Calculated properties

Calculations on Cr₅Si₃ (I4/mcm) with PBE0 yield a formation energy from the elements of -0.02 eV per atom. In the lab, Cr5Si3 (I4/mcm) shows a formation enthalpy of -270 kJ/mol.

With PBE+D3, we obtain for orthorhombic cesium lead bromide a formation energy from the elements of -1.32 eV per atom.

With HSE06, we obtain for 1T-vanadium diselenide a unit cell dimension a of 3.434 Å and a cell length c of 6.877 Å. In the lab, VSe2 (P-3m1) shows a = 3.36, c = 6.13 Å (CdI2 type (C6)).

With r2SCAN, we obtain for BaMn₂Sb₂ (I4/mmm) a unit cell dimension a of 4.428 Å and a cell length c of 14.391 Å. In the lab, it shows a = 4.397, c = 14.33 Å (tetragonal ThCr2Si2-type, single crystal, 300 K, single-crystal XRD).

Calculations on ErPdSb (F-43m) with r2SCANh yield a unit cell dimension a of 6.505 Å. In the lab, it shows a = 6.472 Å (single crystal, single-crystal X-ray diffraction).

With PBE, we obtain for GdB6 (Pm-3m) a formation energy from the elements of -0.46 eV per atom.

Calculations on Mo (Im-3m) with PBE+D3 yield a modulus of elasticity in shear (isotropic) of 130 GPa, an E_iso of 337 GPa, an aggregate Poisson's ratio of 0.299, a C11 of 496 GPa, a C12 of 170 GPa and a C13 of 170 GPa. As measured, Mo (Im-3m) has a shear modulus of 117 GPa (297 K), a Young's modulus of 330 GPa (annealed), a Poisson's ratio of 0.32 (isotropic), a C11 of 463 GPa (single crystal, 293 K) and a C12 of 172.7 GPa (single crystal).

Calculations on BaIrO3 (Pm-3m) with revTPSS yield a unit cell dimension a of 4.023 Å. Measurements on it find a = 4.101 Å (diffraction).

Calculations on Pb₃(B₃O₇)(NO₃) (Pnma) with PBE+D3 yield a unit cell dimension a of 10.444 Å, a cell length b of 8.089 Å and a cell length c of 11.128 Å. In experiments on it, a = 10.348, b = 7.891, c = 11.212 Å (293 K, diffraction, on the paper's own axes).

Calculations on HfAu2 (I4/mmm) with r2SCAN yield a magnetic moment of 0.06 μB/atom.

Calculations on L10 FePt (P4/mmm) with B3LYP yield a Fe spin magnetic moment ms of 3.41 μ_B and a Pt spin magnetic moment ms of 0.36 μ_B. As measured, it has an ordered moment of 2.8 μB (for Fe, by neutron diffraction, on a bulk sample).

With HSE06+D3, we obtain for PdGa (P2₁3) a unit cell dimension a of 4.829 Å. When it is measured, a = 4.897 Å (295 K, Guinier powder X-ray diffraction).

Calculations on orthorhombic lithium copper vanadate with r2SCAN+U yield a Cu spin magnetic moment ms of 0.71 μ_B. When it is measured, the ordered moment is 0.31 μB (orthorhombically distorted inverse spinel, single crystal, for Cu, elastic neutron diffraction).

With PBE, we obtain for europium(III) tungstate (C2/c) a unit cell dimension a of 7.809 Å, a cell length b of 11.651 Å, a cell length c of 11.643 Å and a unit cell parameter beta of 109.83 °.

With PBEsol, we obtain for Bi2MnTe4 (R-3m) (remark: in its own antiferromagnetic order) a magnetic moment of 0.00 μB/atom.

Calculations on Pb₂VO₂(SeO₃)₂Cl (P2₁) with HSEsol yield a calculated minimum direct band gap of 2.71 eV.

Calculations on calcium magnesium metasilicate diopside with HSE06+D3 yield a modulus of elasticity in shear (isotropic) of 76.6 GPa, an E_iso of 190 GPa, an aggregate Poisson's ratio of 0.239, a C11 of 228 GPa, a C12 of 80.7 GPa and a C13 of 63.8 GPa. In the lab, it shows a shear modulus of 67 GPa (clinopyroxene, 298 K), a Young's modulus of 170 GPa (diopside, sintered bioceramic) and a Poisson's ratio of 0.26 (diopside, polycrystal, quasi-isotropic average).

Calculations on C40 niobium disilicide (P6₂22) with RPBE yield a V/N of 14.9 Å^3/atom. As measured, it has a volume of 14.60 Å³/atom (diffraction).

With revPBE+D3, we obtain for LiCa₃OsO₆ (R-3c) (remark: in its own antiferromagnetic order) a magnetic moment of 0.00 μB/atom.

With DD-r2SCANH with spin-orbit coupling, we obtain for TlInP2Se6 (P-1) (on the r2SCAN+rVV10 structure) a calculated minimum direct band gap of 2.52 eV.

With LAK, we obtain for RbAg₂SbS₄ (P3₂21) a unit cell dimension a of 6.790 Å and a cell length c of 16.986 Å. In experiments on it, a = 6.63, c = 16.7 Å (crystal structure determination).

With r2SCAN, we obtain for tetragonal barium peroxide (I4/mmm) a high-frequency dielectric constant of 3.36.

With r2SCAN0, we obtain for lead(II,IV) oxide (P4₂/mbc) (r²SCAN-relaxed geometry) a calculated minimum direct band gap of 3.08 eV.

Calculations on potassium ferrite (Pbca) with RPBE yield a Fe spin magnetic moment ms of 3.29 μ_B. Measurements on it find an ordered moment of 3.91 μB (for Fe).

With vdW-DF3-opt2, we obtain for β-magnesium molybdate a formation energy from the elements of -2.47 eV per atom. In the lab, it shows a formation enthalpy of -1400.1 kJ/mol (298 K).

Calculations on Mn₃Sn (P6₃/mmc) with r2SCAN yield a modulus of elasticity in shear (isotropic) of 41.9 GPa, an E_iso of 105 GPa and an aggregate Poisson's ratio of 0.256.

Calculations on filled skutterudite CeFe4P12 (Im-3) with vdW-DF3-opt2 yield a unit cell dimension a of 7.766 Å. Experimentally, it has a = 7.792 Å (filled skutterudite, X-ray diffraction).

Calculations on Yb₂Ni₁₂P₇ (P-6) with r2SCAN yield a Ni spin magnetic moment ms of 0.00 μ_B.

With PBE0, we obtain for C15 CsBi₂ a formation energy from the elements of -0.27 eV per atom.

With HSE06+D3, we obtain for delta-AuSn a unit cell dimension a of 4.284 Å and a cell length c of 5.520 Å. As measured, AuSn (P63/mmc) has a = 4.322, c = 5.523 Å (NiAs-type hexagonal, literature experimental structure).

Calculations on L12 Pd3Sn (Pm-3m) with LDA yield a V/N of 15.3 Å^3/atom. Measurements on it find a volume of 15.61 Å³/atom (diffraction).

Calculations on Heusler Co₂MnSi (r²SCAN-relaxed geometry) with RPA (remark: from ferromagnetic hcp Co and α-Mn) yield a formation energy from the elements of -0.36 eV per atom. Measurements on Co2MnSi (Fm-3m) find a formation enthalpy of -169.6 kJ/mol (powder, 298 K, high-temperature direct synthesis calorimetry).